Simulation summary

GGA-PBEsol gives delta-WC (-1.5% uniaxial strain along [11-20]) a volume of 10.2 A^3/atom. Experiment gives unstrained WC (P-6m2) a volume of 10.38 Å³/atom (diffraction).